Calculated properties

Q: What does r2SCAN meta-GGA give for Rh4IrPt5 (P-1)?
A: The shear modulus is 122 GPa, the elastic modulus is 321 GPa, the Poisson ratio (ν) is 0.31, the calculated density is 18 g/cc, the K is 286 GPa and the universal elastic anisotropy index is 0.18.

Task: estimate the r²SCAN+U result for MnNb3(PO4)6 (P1).
Answer: shear modulus 18.6 GPa, elastic modulus 50.7 GPa, Poisson ratio (ν) 0.36, calculated density 3.14 g/cc, K 59.5 GPa and universal elastic anisotropy index 63

Q: What does r2SCAN meta-GGA give for PtCuAu intermetallic (I4mm)?
A: The shear modulus is 48.1 GPa, the elastic modulus is 133 GPa, the Poisson ratio (ν) is 0.38, the calculated density is 17.1 g/cc, the K is 192 GPa and the universal elastic anisotropy index is 1.4.

Task: estimate the r2SCAN meta-GGA result for yttrium hafnium oxide (Y4Hf3O12) (P-1).
Answer: shear modulus 81.0 GPa, elastic modulus 211 GPa, Poisson ratio (ν) 0.30, calculated density 7.26 g/cc, K 174 GPa and universal elastic anisotropy index 0.29

Q: What does r2SCAN meta-GGA give for molybdenum chromium platinum nitride (MoCr2PtN) (P4/mmm)?
A: The shear modulus is 115 GPa, the elastic modulus is 293 GPa, the Poisson ratio (ν) is 0.28, the calculated density is 10.8 g/cc, the K is 218 GPa and the universal elastic anisotropy index is 0.28.

Task: estimate the r2SCAN meta-GGA result for vanadium palladium arsenide (V6PdAs) (Pm-3).
Answer: shear modulus 95.0 GPa, elastic modulus 246 GPa, Poisson ratio (ν) 0.30, calculated density 7.51 g/cc, K 203 GPa and universal elastic anisotropy index 0.13

Q: What does r2SCAN meta-GGA give for K2Mg(CO3)2 (R-3m)?
A: The shear modulus is 27.7 GPa, the elastic modulus is 72.6 GPa, the Poisson ratio (ν) is 0.31, the calculated density is 2.80 g/cc, the K is 55.1 GPa and the universal elastic anisotropy index is 5.1.
Measurements on it find a density of 2.671 g/cm³ (single crystal) and a bulk modulus of 57 GPa (single crystal, synchrotron single-crystal XRD in a diamond-anvil cell).

Q: What does r2SCAN meta-GGA give for Sr2RhPd3Sn4 intermetallic (P-4m2)?
A: The shear modulus is 21.5 GPa, the elastic modulus is 59.3 GPa, the Poisson ratio (ν) is 0.38, the calculated density is 7.76 g/cc, the K is 81.3 GPa and the universal elastic anisotropy index is 0.89.